Simulation summary

| compound | space group | experiment | functional | remark | result |
|---|---|---|---|---|---|
| TaIrSi | F-43m | - | LDA | - | VRH Poisson's ratio 0.331; longitudinal sound speed in the polycrystalline material 5.218 km/s; transverse sound velocity v_t of the polycrystalline aggregate 2.625 km/s; θ_D from elastic constants 341.4 K |
| ZnO | F-43m | ZnO (P63mc): longitudinal speed of sound 5.96 km/s (Voigt-Reuss-Hill average of measured elastic constants), Debye temperature 440 K (calorimetric, adiabatic calorimetry below 20 K); ZnO (wurtzite, P63mc): Poisson's ratio 0.353 (single crystal, 298 K, Hill average from single-crystal constants, ultrasonic pulse); ZnO (zincite, P63mc): transverse speed of sound 2.803 km/s (polycrystal, 298 K, 99% dense, ultrasonic interferometry) | LDA | - | VRH Poisson's ratio 0.380; longitudinal sound speed in the polycrystalline material 6.090 km/s; transverse sound velocity v_t of the polycrystalline aggregate 2.676 km/s; θ_D from elastic constants 399.4 K |
| rhombohedral Rb2FeRuO6 | R3m | - | PBEsol | - | VRH Poisson's ratio 0.269; longitudinal sound speed in the polycrystalline material 4.824 km/s; transverse sound velocity v_t of the polycrystalline aggregate 2.710 km/s; θ_D from elastic constants 369.7 K |
| cubic LaCu3B | Pm-3m | - | PBEsol | - | VRH Poisson's ratio 0.371; longitudinal sound speed in the polycrystalline material 4.602 km/s; transverse sound velocity v_t of the polycrystalline aggregate 2.082 km/s; θ_D from elastic constants 284.6 K |
| cubic MgTi3C | Pm-3m | - | LDA | - | VRH Poisson's ratio 0.211; longitudinal sound speed in the polycrystalline material 8.428 km/s; transverse sound velocity v_t of the polycrystalline aggregate 5.099 km/s; θ_D from elastic constants 686.1 K |
| cubic Cr3W5 | Im-3m | - | HSE06 | - | VRH Poisson's ratio 0.260; longitudinal sound speed in the polycrystalline material 5.906 km/s; transverse sound velocity v_t of the polycrystalline aggregate 3.363 km/s; θ_D from elastic constants 459.5 K |
| cubic ScCu4Cd | F-43m | - | PBEsol | - | VRH Poisson's ratio 0.292; longitudinal sound speed in the polycrystalline material 5.113 km/s; transverse sound velocity v_t of the polycrystalline aggregate 2.772 km/s; θ_D from elastic constants 382.2 K |
| cubic K2SnNbO6 | Fm-3m | - | r2SCAN | - | VRH Poisson's ratio 0.258; longitudinal sound speed in the polycrystalline material 7.754 km/s; transverse sound velocity v_t of the polycrystalline aggregate 4.427 km/s; θ_D from elastic constants 619.2 K |
| cubic ordered Ta0.5Nb0.5Cr2 | F-43m | - | PBEsol | - | VRH Poisson's ratio 0.364; longitudinal sound speed in the polycrystalline material 5.993 km/s; transverse sound velocity v_t of the polycrystalline aggregate 2.772 km/s; θ_D from elastic constants 390.7 K |
| orthorhombic Nb2TaMo | Cmm2 | - | PBEsol | - | VRH Poisson's ratio 0.371; longitudinal sound speed in the polycrystalline material 5.000 km/s; transverse sound velocity v_t of the polycrystalline aggregate 2.263 km/s; θ_D from elastic constants 295.8 K |
| VMo | Imma | - | PBEsol | - | VRH Poisson's ratio 0.341; longitudinal sound speed in the polycrystalline material 6.387 km/s; transverse sound velocity v_t of the polycrystalline aggregate 3.136 km/s; θ_D from elastic constants 434.4 K |
| orthorhombic CoNiAgCu | Pmm2 | - | PBEsol | - | VRH Poisson's ratio 0.349; longitudinal sound speed in the polycrystalline material 5.064 km/s; transverse sound velocity v_t of the polycrystalline aggregate 2.439 km/s; θ_D from elastic constants 353.7 K |
| orthorhombic PdAuNiIn | Pmmm | - | PBEsol | - | VRH Poisson's ratio 0.331; longitudinal sound speed in the polycrystalline material 4.425 km/s; transverse sound velocity v_t of the polycrystalline aggregate 2.226 km/s; θ_D from elastic constants 299.6 K |
| HfTa3CN3 | Pm-3m | - | PBEsol | - | VRH Poisson's ratio 0.281; longitudinal sound speed in the polycrystalline material 6.187 km/s; transverse sound velocity v_t of the polycrystalline aggregate 3.413 km/s; θ_D from elastic constants 512.5 K |
| orthorhombic Sc2CuAl | Amm2 | - | PBEsol | - | VRH Poisson's ratio 0.302; longitudinal sound speed in the polycrystalline material 5.725 km/s; transverse sound velocity v_t of the polycrystalline aggregate 3.050 km/s; θ_D from elastic constants 383.9 K |
| cubic CoRu7 | Fm-3m | - | r2SCAN | - | VRH Poisson's ratio 0.234; longitudinal sound speed in the polycrystalline material 7.073 km/s; transverse sound velocity v_t of the polycrystalline aggregate 4.166 km/s; θ_D from elastic constants 582.1 K |
| cubic SrThF6 | Fm-3m | - | HISS | - | VRH Poisson's ratio 0.339 |
| cubic Sc3GaO | Pm-3m | - | LDA | - | VRH Poisson's ratio 0.237; longitudinal sound speed in the polycrystalline material 6.939 km/s; transverse sound velocity v_t of the polycrystalline aggregate 4.071 km/s; θ_D from elastic constants 540.2 K |
| cubic CsKS | F-43m | - | PBEsol | - | VRH Poisson's ratio 0.353; longitudinal sound speed in the polycrystalline material 2.918 km/s; transverse sound velocity v_t of the polycrystalline aggregate 1.390 km/s; θ_D from elastic constants 138.2 K |
| tetragonal CoNiAg | I4mm | - | PBEsol | - | VRH Poisson's ratio 0.319; longitudinal sound speed in the polycrystalline material 5.195 km/s; transverse sound velocity v_t of the polycrystalline aggregate 2.678 km/s; θ_D from elastic constants 384.0 K |
| cubic V3Te | Pm-3n | - | PBEsol | - | VRH Poisson's ratio 0.264; longitudinal sound speed in the polycrystalline material 6.462 km/s; transverse sound velocity v_t of the polycrystalline aggregate 3.657 km/s; θ_D from elastic constants 499.1 K |
| TaRuAgNi | Pmmm | - | PBEsol | - | VRH Poisson's ratio 0.302; longitudinal sound speed in the polycrystalline material 5.341 km/s; transverse sound velocity v_t of the polycrystalline aggregate 2.844 km/s; θ_D from elastic constants 390.9 K |
| tetragonal LaTiCu2Ga | I-4m2 | - | PBEsol | - | VRH Poisson's ratio 0.356; longitudinal sound speed in the polycrystalline material 4.407 km/s; transverse sound velocity v_t of the polycrystalline aggregate 2.085 km/s; θ_D from elastic constants 266.6 K |
| K2TiNbO6 | Fm-3m | - | PBEsol | - | VRH Poisson's ratio 0.249; longitudinal sound speed in the polycrystalline material 8.549 km/s; transverse sound velocity v_t of the polycrystalline aggregate 4.942 km/s; θ_D from elastic constants 707.0 K |
| cubic ordered Ge0.125Si0.875C | F-43m | - | vdW-DF2 | - | VRH Poisson's ratio 0.130; estimated Vickers hardness (empirical correlation) 27.25 GPa; longitudinal sound speed in the polycrystalline material 11.14 km/s; transverse sound velocity v_t of the polycrystalline aggregate 7.264 km/s; θ_D from elastic constants 1063 K |
| cubic RbKS | F-43m | - | r2SCAN | - | VRH Poisson's ratio 0.312; longitudinal sound speed in the polycrystalline material 3.551 km/s; transverse sound velocity v_t of the polycrystalline aggregate 1.858 km/s; θ_D from elastic constants 186.6 K |
| antifluorite potassium sulfide | - | - | PBEsol | - | VRH Poisson's ratio 0.290; longitudinal sound speed in the polycrystalline material 4.278 km/s; transverse sound velocity v_t of the polycrystalline aggregate 2.328 km/s; θ_D from elastic constants 242.1 K |
| Cr6AlGaN2 | Fm-3m | - | PBEsol | - | VRH Poisson's ratio 0.290; longitudinal sound speed in the polycrystalline material 7.986 km/s; transverse sound velocity v_t of the polycrystalline aggregate 4.343 km/s; θ_D from elastic constants 652.8 K |
| cubic Mo3Ni | Pm-3n | - | PBEsol | - | VRH Poisson's ratio 0.313; longitudinal sound speed in the polycrystalline material 6.452 km/s; transverse sound velocity v_t of the polycrystalline aggregate 3.369 km/s; θ_D from elastic constants 464.6 K |
| zinc-blende magnesium oxide | - | MgO (Fm-3m): Debye temperature 942 K (298 K, from elastic constants, sound velocities); MgO (cubic, Fm-3m): Poisson's ratio 0.18; MgO (periclase, Fm-3m): longitudinal speed of sound 9.7 km/s (298 K, VRH aggregate from single-crystal moduli), transverse speed of sound 5.964 km/s (polycrystal, 307.6 K) | LDA | - | VRH Poisson's ratio 0.339; longitudinal sound speed in the polycrystalline material 8.217 km/s; transverse sound velocity v_t of the polycrystalline aggregate 4.052 km/s; θ_D from elastic constants 598.7 K |
| tetragonal NaLi2N | I-4m2 | - | PBEsol | doubtful | VRH Poisson's ratio 0.316 |
| LiMgPtAs | F-43m | - | r2SCAN | - | VRH Poisson's ratio 0.381 |